Calculated properties

At the DFT-PBE level, the (100) surface of GaSn [I-4m2] (8.3 Å film) shows a mean nearest-neighbour distance of 2.829 Å, a slab thickness d between the centres of the outermost atoms of 5.625 Å and a shortest interatomic distance of 2.811 Å.

According to PBE+D3(BJ), an ordered In0.5Al0.5P(010) slab [No. 8] (6.0-Å-thick slab) (remark: doubtful: it includes the strain energy of another functional's geometry) has a surface energy γ of 0.9 J/m2.

According to DFT (r2SCAN), the (10-10) surface of TiN [P63/mmc] (7.6 Å film) has a D(E) averaged from about 0.2 eV below to about 0.2 eV above E_F of 0.349 states/eV per atom.

At the DFT-PBE level, Al12As9PSb2 [No. 6] (remark: doubtful) shows an orientationally averaged effective hole mass (harmonic average) of 0.237 m₀.

According to PET-OMat-S (machine-learned potential), Hg substituting for In in Sc3InN4 [I4/mmm] (1 in 4) has a substitution energy of 3.0 eV.

At the hybrid DFT (HSE06) level, AlInSeTe [No. 6] shows a calculated band gap E_g of 1.3 eV.

According to DFT (r2SCAN), an Al5Co(001) slab [No. 10] (19.4-Å-thick slab) has a D(E) averaged from about 0.2 eV below to about 0.2 eV above E_F of 0.458 states/eV per atom.

At the hybrid DFT (HSE06) level, a sheet of GeSb2SeTe3 [R3m] (1 layer) (remark: doubtful) shows a VBM depth below vacuum of 5.0 eV.

According to DFT-PBEsol, a neutral Si vacancy (site 4 of 7) in SnSi7C8 [Pm] (32-atom cell) (remark: doubtful: the moment doesn't fit the electron count, so bands are partly filled on this k-mesh) has a net magnetic moment of the simulation cell (spin only) of 0.986 μ_B and a largest atomic spin magnetic moment of 0.213 μ_B.

According to DFT-PBE, Ge2HfO8Zr [No. 82] has an a of 4.912 Å, a unit cell dimension c of 10.65 Å, a D_calc of 7.021 g/cm^3, a mean nearest-neighbour distance of 1.862 Å and a mean separation ⟨d⟩ between germanium and its 4 closest neighbors of 1.805 Å.

According to DFT (LDA), Ge3O8Ti [No. 44] has a D_calc of 5.031 g/cm^3, a mean nearest-neighbour distance of 1.799 Å, an a of 3.708 Å, a unit-cell edge length b of 8.279 Å, a unit cell dimension c of 8.467 Å and a mean separation ⟨d⟩ between titanium and its 4 closest neighbors of 1.839 Å.

At the DFT (LDA) level, CdMg5S2Se4 [No. 8] shows an electron effective mass of 0.19 m₀.

According to HSE06@PBE, a free-standing 2D crystal of alpha-germanium monosulfide (4-layer-thick film) has a calculated band gap E_g of 1.9 eV. In experiments on GeS (Pnma), the band gap is 1.6 eV (nanostructure, 60 layers, absorption edge).

According to PBE+D3(BJ), a neutral Se vacancy (V_Se) (site 1 of 5) in Pt3Se5Te [No. 156] (36-atom supercell) has a D(E) averaged from about 0.4 eV below to about 0.4 eV above E_F of 0.318 states/eV per atom.

According to rVV10, Al2B12CN13 [No. 1] (dopants close together) has an a of 8.546 Å, a unit-cell edge length b of 8.605 Å, a unit cell dimension c of 8.513 Å and a shortest C–C distance of 2.237 Å.

According to DFT-PBE, a CoFeNi(100) slab [No. 107] (5.0-Å-thick slab) has a magnetization M of 1.7 μB per atom.

At the DFT-PBE level, a neutral P vacancy in Pt10AuAlP2 [Pmmm] (28-atom cell) shows a D(E) averaged from about 0.4 eV below to about 0.4 eV above E_F of 0.660 states/eV per atom.

According to RPBE, ZrTiNiSi3 [Amm2] (remark: doubtful: it includes the strain energy of another functional's geometry) has a formation energy per atom of -0.5 eV per atom.

At the rSCAN level, SnGeSi2O8 [Pm] shows an orientationally averaged effective hole mass (harmonic average) of 1.388 m₀.

At the DFT (r2SCAN) level, C2HfNb [No. 187] shows an a of 3.196 Å, a unit cell dimension c of 5.320 Å, a D_calc of 10.42 g/cm^3, a mean nearest-neighbour distance of 2.262 Å and a shortest interatomic distance of 2.248 Å.

At the HSE06@PBE level, a Zr substitutional on Hf (Zr_Hf) in tetragonal hafnium oxide (sublattice concentration 1/8) shows a calculated largest energy gap near the Fermi level of 6.455 eV and a calculated energy separation between the highest filled and lowest empty states of 6.455 eV. Experiment gives undoped HfO2 (phase not stated) a band gap of 5.8 eV.

At the DFT (LDA) level, a (111) thin film of Ag3Mg (~7 Å thick, outermost Mg replaced by Ti) shows a DOS spin polarization near E_F of 58.55 % and a largest atomic spin magnetic moment of 1.467 μ_B.

At the DFT (r2SCAN) level, Na6SSe3Zn [No. 186] shows a formation energy per atom of -1.2 eV per atom.

According to DFT-PBEsol, a neutral Sb vacancy (V_Sb) (next to 1 Ga and 3 In) in GaInPSb [No. 160] (32-atom supercell, referenced to the pure elements) (remark: doubtful) has an energy of formation of 1.3 eV.